| formula | symmetry | case | theory | result | measured |
|---|---|---|---|---|---|
| SiSSe | Ima2, no. 46 | - | PBEsol on HSE06 bands+SOC | spherically averaged electron mobility μ_n (300 K) 58.21 cm2/V·s; directionally averaged hole mobility at 300 K 18.84 cm2/V·s | - |
| NbIrSn | F-43m | - | PBEsol on HSE06 bands+SOC | spherically averaged electron mobility μ_n (300 K) 511.3 cm2/V·s; electron mobility (strain-plane average, 300 K) 511.3 cm2/V·s; electron mobility μ_⊥ (perpendicular to the strained plane, T = 300 K) 511.3 cm2/V·s; directionally averaged hole mobility at 300 K 85.89 cm2/V·s; μ_h (strain-plane average, 300 K) 85.89 cm2/V·s; μ_h,⊥ (⊥ to strained plane, T = 300 K) 85.89 cm2/V·s | - |
| GaSiCN | P3m1, no. 156 | - | PBEsol on HSE06 bands+SOC | spherically averaged electron mobility μ_n (300 K) 975.9 cm2/V·s; μ_e,ab (300 K) 939.9 cm2/V·s; electron mobility μ_e in the c direction at 300 K 1048 cm2/V·s; directionally averaged hole mobility at 300 K 85.41 cm2/V·s; basal-plane μ_p at 300 K 101.3 cm2/V·s; c-axis hole mobility at 300 K 53.56 cm2/V·s | - |
| Sn2GeSi | P-4m2 | -1.5% biaxial strain in the (001) plane | PBEsol on HSE06 bands+SOC | spherically averaged electron mobility μ_n (300 K) 12560 cm2/V·s; electron mobility (strain-plane average, 300 K) 11620 cm2/V·s; electron mobility μ_⊥ (perpendicular to the strained plane, T = 300 K) 14440 cm2/V·s; directionally averaged hole mobility at 300 K 4734 cm2/V·s; μ_h (strain-plane average, 300 K) 5516 cm2/V·s; μ_h,⊥ (⊥ to strained plane, T = 300 K) 3169 cm2/V·s | - |
| 2H-SnS₂ | - | - | PBEsol on HSE06 bands+SOC | spherically averaged electron mobility μ_n (300 K) 53.75 cm2/V·s; μ_e,ab (300 K) 63.47 cm2/V·s; electron mobility μ_e in the c direction at 300 K 34.31 cm2/V·s | electron mobility 51.5 cm²/(V s) (295 K, Hall mobility, highest value in a review's table), electron mobility 46 cm²/(V s) (single crystal, 298 K, n-type, vapor transport, annealed 500 C in sulfur), electron mobility 50 cm²/(V s) (single crystal) |
| IrAlS | Pmn21 | - | PBEsol on HSE06 bands+SOC | spherically averaged electron mobility μ_n (300 K) 97.74 cm2/V·s; directionally averaged hole mobility at 300 K 180.8 cm2/V·s | - |
| BeGeN2 | I-42d | +1.6% biaxial strain in the (001) plane | PBEsol on HSE06 bands+SOC | spherically averaged electron mobility μ_n (300 K) 705.5 cm2/V·s; electron mobility (strain-plane average, 300 K) 864.8 cm2/V·s; electron mobility μ_⊥ (perpendicular to the strained plane, T = 300 K) 386.8 cm2/V·s; directionally averaged hole mobility at 300 K 116.2 cm2/V·s; μ_h (strain-plane average, 300 K) 111.3 cm2/V·s; μ_h,⊥ (⊥ to strained plane, T = 300 K) 126.1 cm2/V·s | - |
| AlGaB₂N₄ | R3m, no. 160 | +2% equibiaxial strain in (0001) | PBEsol on HSE06 bands+SOC | spherically averaged electron mobility μ_n (300 K) 132.7 cm2/V·s; electron mobility (strain-plane average, 300 K) 113.2 cm2/V·s; electron mobility μ_⊥ (perpendicular to the strained plane, T = 300 K) 171.7 cm2/V·s | - |